- fingerite (Cu11V6O26): r²SCAN+U shear modulus G 43 GPa, elastic modulus 110 GPa
- monoclinic Al13 Cr6 Li9 O30 in P2/m: r²SCAN+U shear modulus G 78 GPa, elastic modulus 202 GPa
- tetragonal chromium disilicide (CrSi2) in I4/mmm: DFT (PBEsol) shear modulus G 181.7 GPa, elastic modulus 423 GPa [expt.: CrSi2 (P6222): shear modulus 147 GPa, Young's modulus 354.6 GPa (single crystal)]
- monoclinic Nb6C5, treated as non-magnetic: r2SCAN meta-GGA shear modulus G 168 GPa, elastic modulus 412 GPa
- trigonal In3 Pd2 in P-3m1: r2SCAN meta-GGA shear modulus G 44 GPa, elastic modulus 115 GPa
- trigonal Ca1 Fe8 In4 O24 V2 in P-3m1: r²SCAN+U shear modulus G 59 GPa, elastic modulus 159 GPa
- Zn2VN3 in Cmc21: r2SCAN meta-GGA shear modulus G 67 GPa, elastic modulus 178 GPa
- rhombohedral C1 Os1 W2 in R-3m: r2SCAN meta-GGA shear modulus G 183 GPa, elastic modulus 466 GPa
- monoclinic Be1 Mg2 N6 Si3 in Cc: r2SCAN meta-GGA shear modulus G 132 GPa, elastic modulus 327 GPa
- hexagonal Ni1 Si1 V1 in P-62m: r2SCAN meta-GGA shear modulus G 125 GPa, elastic modulus 307 GPa
- chalcopyrite BeSiAs2: r2SCAN meta-GGA shear modulus G 64 GPa, elastic modulus 153 GPa
- monoclinic As2 Co1 Fe1 in P2_1/m: r2SCAN meta-GGA shear modulus G 86 GPa, elastic modulus 212 GPa
- orthorhombic B1 Fe1 O4 Sr1 in Pnma: r²SCAN+U+rVV10 shear modulus G 56.1 GPa, elastic modulus 147 GPa
- Y2CuFeO5 in P31m: r²SCAN+U shear modulus G 45 GPa, elastic modulus 122 GPa
- monoclinic Cr4 Cu8 Ge7 O24 in P2/m: r²SCAN+U shear modulus G 64 GPa, elastic modulus 172 GPa
- tetragonal K1 O6 U2 in P4mm: r²SCAN+U shear modulus G 61 GPa, elastic modulus 162 GPa